DFT results

formula & symmetry & theory & estimated E$_{abs}$ (Ce³⁺, lowest 4f→5d) [eV] \\
\hline
M-type LuTaO4 & C2/c & PBEsol ΔSCF, scaled to measurement & 3.07 \\